Simulation summary

Pd₃Au [I4/mmm] was studied in r²SCAN, where its volume per atom equals 16 Å³ per atom.

InGa₃AlN₅ [P1] (P1 ordered phase, 80% dissimilar pairs) was studied in PET-OMAD-S (machine-learned potential), where its enthalpy of formation equals -0.6 eV per atom.

Within PBE+D3(BJ), arsenious sulfide (As₂S₃) [P1̄] (under uniaxial strain of -1.5% in the [100] direction) is found to have a volume per atom of 24 Å³ per atom. Measurements on unstrained As2S3 (P-1) find a volume of 24.42 Å³/atom (diffraction).

LiVSe₂ [R3̄m] was studied in PET-OMat-S (machine-learned potential) (remark: without LO-TO splitting), where its top zone-centre optical mode equals 253 cm-1.

ordered AlP₀.₅As₀.₅ [P4̄m2] was studied in r²SCAN, where its a-axis lattice constant equals 3.944 Å, its cell parameter along the c axis equals 5.576 Å, its ρ_calc equals 3.061 g/cm3 and its mean NN distance equals 2.402 Å.

Within GGA-PBE, CdZnW₂O₈ [P2] is found to have a calculated band-gap energy of 2.9 eV.

Within HSE, ZnCdSn₂O₆ [R3] is found to have a calculated smallest direct gap of 3.043 eV.

Sr₂HfSnO₆ [Fm3̄m] (at 4 GPa) was studied in optB88-vdW, where its orientationally averaged effective hole mass (harmonic average) equals 1.204 m0.

A-type yttrium sesquioxide (under biaxial strain of +0.5% in the (0001) plane) was studied in GGA-PBE, where its a-axis lattice constant equals 3.686 Å, its cell parameter along the c axis equals 5.865 Å, its ρ_calc equals 5.432 g/cm3, its mean NN distance equals 2.287 Å, its shortest center-to-vertex distance in the Y coordination polyhedron equals 2.212 Å and its longest Y–neighbour distance in the first coordination sphere equals 2.585 Å. Measurements on unstrained Y2O3 (Ia-3) find a density of 5.01 g/cm³ (theoretical density).

Within GFN1-xTB (tight binding), a nanosheet of titanium(IV) selenide (TiSe₂) is found to have a calculated smallest direct gap of 0.549 eV.

CdZn₃Se₂Te₂ [Pm] (under biaxial strain of +2.4% in the (001) plane) was studied in r²SCAN, where its a-axis lattice constant equals 6.106 Å, its lattice parameter b equals 4.329 Å, its cell parameter along the c axis equals 8.413 Å, its ρ_calc equals 5.389 g/cm3, its mean NN distance equals 2.551 Å and its shortest center-to-vertex distance in the Te coordination polyhedron equals 2.655 Å.

NiAs-type platinum monobismuthide [P6₃/mmc] was studied in GGA-PBE, where its D(E) averaged from about 0.2 eV below to about 0.2 eV above EF equals 0.502 states/eV per atom, its average Fermi velocity equals 8.457 10⁵ m/s, its unscreened plasma energy averaged over polarisation directions equals 6.978 eV, its intraband plasma frequency ωp (E ∥ ab) equals 7.256 eV, its ħω_p,c equals 6.386 eV and its product of resistivity and electron mean free path, averaged over directions equals 9.986 10⁻¹⁶ Ω m².

SC16 GaAs [Pa-3] was studied in PBE+D3 (remark: doubtful: it includes the strain energy of another functional's geometry), where its enthalpy of formation equals -0.2 eV per atom. In experiments on GaAs (F-43m), the formation enthalpy is -71 kJ/mol (298 K).

Within SevenNet-l3i5 (machine-learned potential), alpha-germanium(II) telluride (at 1.5 GPa) is found to have a volume per atom of 27 Å³ per atom. When GeTe (Fm-3m) at ambient pressure is measured, the volume is 27.27 Å³/atom (diffraction).

ordered RuSn₀.₂₅Si₀.₇₅ [R3] was studied in GGA-PBEsol, where its volume per atom equals 14 Å³ per atom.

Within GGA-PBEsol, a nanosheet of CuSnO₂ (biaxial in-plane strain ε = +2.25%) (remark: without LO-TO splitting) is found to have a top zone-centre optical mode of 505 cm-1.

Pd₃PtGe₂Si₂ [Pm] was studied in RPBE, where its total density of states (TDOS) at EF equals 0.234 states/eV per atom.

Within WC, CaBe₂Ge₂ [P4/nmm] is found to have a volume per atom of 16 Å³ per atom. As measured, it has a volume of 16.03 Å³/atom (diffraction).

In₅PAs₂Sb₂ [R3m] was studied in GGA-PBEsol, where its volume per atom equals 30 Å³ per atom.

AuCu₅I₆ [P3m1] (under biaxial strain of +2% in the (112̄0) plane) was studied in MACE-MPA-0 (machine-learned potential), where its strain energy per atom equals 4.007 meV per atom and its mean in-plane normal stress in the tension-positive convention equals 1.111 GPa.

elemental selenium (Se) [P3₁21] (under biaxial strain of -1% in the (0001) plane) was studied in DFT-LDA, where its volume per atom equals 23 Å³ per atom. In the lab, unstrained Se (P3221) shows a volume of 27.10 Å³/atom (diffraction).

SnSi₅C₄Ge₂ [P3m1] (under biaxial strain of +0.5% in the (101̄0) plane) was studied in GGA-PBE, where its D(E) averaged from about 0.4 eV below to about 0.4 eV above EF equals 0.163 states/eV per atom, its strain energy per atom equals 0.636 meV per atom and its mean in-plane normal stress in the tension-positive convention equals 1.401 GPa.

Within GGA-PBEsol, MgZn2Te3 [P3m1] is found to have an a-axis lattice constant of 4.364 Å, a cell parameter along the c axis of 10.80 Å, a ρ_calc of 5.013 g/cm3 and a mean NN distance of 2.653 Å.

Within PET-MAD-S 1.6 (machine-learned potential), Cs₃RbLi₂In₂I₁₂ [R3m] is found to have a modulus of rigidity (Hill average) of 6.40 GPa, a VRH Young's modulus of 16.54 GPa, a C11 of 26.97 GPa, a C12 of 8.65 GPa, a C13 of 5.68 GPa and a C33 of 25.15 GPa.

AgAuRe₂O₈ [I4̄] was studied in HSE06@PBE, where its calculated band-gap energy equals 2.5 eV.

ordered Hf₀.₅Zr₀.₅C [R3̄m] (under biaxial strain of +2.4% in the (112̄0) plane) was studied in DFT-LDA, where its D(E) averaged from about 0.2 eV below to about 0.2 eV above EF equals 0.153 states/eV per atom and its average Fermi velocity equals 5.858 10⁵ m/s.

Within GGA-PBE, Ga₂AsBi [P4̄m2] (remark: doubtful: it includes the strain energy of another functional's geometry) is found to have a ΔE relative to P3m1 of -20.96 meV per atom.

Within rigid-ion Morse (force field), ordered Sn₀.₅Ge₀.₅O₂ [Cmmm] (under uniaxial strain of +1.5% in the [001] direction) is found to have a strain energy per atom of 2.674 meV per atom and an axial stress under uniaxial loading (tensile positive) of 5.331 GPa.

In₂AlSbAs₂ [P3m1] ((0001)-plane biaxial strain: +1.6%, cell clamped out of plane) was studied in PBE+SOC, where its calculated band-gap energy equals 0.0 eV.

ZrTi₂SnO₈ [Imm2] was studied in GGA-PBE, where its ρ_calc equals 5.090 g/cm3, its mean NN distance equals 1.984 Å, its a-axis lattice constant equals 6.709 Å, its lattice parameter b equals 6.770 Å, its cell parameter along the c axis equals 6.230 Å and its mean distance d_avg of the 6 nearest atoms from the Zr site equals 2.098 Å.

Zr₂CN [Pnnm] was studied in DFT-LDA, where its volume per atom equals 12 Å³ per atom.

Within r²SCAN, a nanosheet of V₂MoO₈ (uniaxially strained by -0.5% along a shortest lattice vector) is found to have an orientationally averaged effective hole mass (harmonic average) of 5.883 m0, a strain energy per atom of 0.097 meV per atom and a uniaxial stress as force per unit width (positive for tension) of -0.236 N/m.